[HSE06] NiRhCoAl (Pmmm): magnetization M = 0.73 μB per atom
[HSE06] IrMn3Hf2 (R-3m) (remark: not the ground state): magnetization M = 1.39 μB per atom
[WC] RuCrZrTa (P4mm): magnetization M = 0.12 μB per atom
[rVV10] MnS2 (R-3m): magnetization M = 0.98 μB per atom
[TM] MgFeO4 (Pnc2), on the lattice of MgRuO4: magnetization M = 0.33 μB per atom
[r²SCAN+rVV10] Cr2VS6 (P-31m): magnetization M = 0.58 μB per atom
[SOGGA] CoMn (P4/mmm): magnetization M = 0.38 μB per atom
[PBEsol] quaternary Heusler CoFeCrGe (F-43m): magnetization M = 0.75 μB per atom; vs experimental value: saturation moment per atom = 0.75 μB (polycrystal, 5 K, M(H) in a PPMS)
[HSE06] V3Ta2TiN6 (P3m1), on the lattice of TiTa2Nb3N6: magnetization M = 0.09 μB per atom
[TPSS] L10 FeNi (P4/mmm), +2.4% shear strain between [001] and [100]: magnetization M = 1.63 μB per atom; vs experimental value: unstrained Fe0.5Ni0.5 (alloy, Fm-3m): saturation moment per atom = 1.65 μB (magnetisation)
[optB88-vdW] CrTiNa2S4 (P2/m): magnetization M = 0.50 μB per atom
[r2SCAN] CuNi (Pm-3m): magnetization M = 0.13 μB per atom
[rVV10] NiPb2F6 (P-3): magnetization M = 0.22 μB per atom
[PBEsol] VFe (C2/c): magnetization M = 0.36 μB per atom; vs experimental value: VFe (Pm-3m): saturation moment per atom = 0.41 μB (saturation magnetisation)
[mBEEF] corundum V2O3 (R-3c), +1% biaxial strain in the (11-20) plane: magnetization M = 0.80 μB per atom
[PBEsol] Sn2Mn2Y (I4/mmm) (remark: not the ground state): magnetization M = 0.92 μB per atom
[SCAN+rVV10] VZrS3Se (P3m1): magnetization M = 0.17 μB per atom
[r2SCAN] Pd3MnO6 (Cmmm): magnetization M = 0.45 μB per atom
[PBEsol+SOC] PrNaSe2 (R-3m): magnetization M = 0.49 μB per atom
[r²SCAN+rVV10] VWTa2S8 (Pmm2): magnetization M = 0.17 μB per atom
[HSEsol] full-Heusler FeCo2Si: magnetization M = 1.50 μB per atom; vs experimental value: saturation moment per atom = 1.5 μB (L2_1 Heusler)
[GAM] AlTiCo10 (Imm2) (remark: doubtful): magnetization M = 1.24 μB per atom
[r²SCAN+rVV10] NiCo5 (P4/mmm): magnetization M = 1.67 μB per atom
[N12] SrVNiAs2 (I-4m2): magnetization M = 0.18 μB per atom
[PBEsol] Mg2Ti3 (R-3m): magnetization M = 0.39 μB per atom
[LDA] MnCoCaGe2 (I-4m2), +1.5% biaxial strain in the (001) plane: magnetization M = 0.41 μB per atom
[r²SCAN+SOC] Cu3Au-type Mn3Ge, -1.2% uniaxial strain along [001]: magnetization M = 2.35 μB per atom; vs experimental value: unstrained Mn3Ge (D0_22, I4/mmm): saturation moment per atom = 0.23 μB (298 K, composition Mn3.4Ge)
[SOGGA] CuAg2Nb (P4/mmm) (remark: doubtful: a missing or small moment may come from starting with too little spin, or none): magnetization M = 0.00 μB per atom
[r2SCAN] Hg2Mn2S3Te (Pm), on the lattice of Pb2Mn2S3Te: magnetization M = 0.00 μB per atom
[rVV10] VCaBr5Cl (P1): magnetization M = 0.12 μB per atom
[HSE12] Ag3PdNi (P2/m): magnetization M = 0.21 μB per atom
[WC] Co2NiAl2 (R3m): magnetization M = 0.40 μB per atom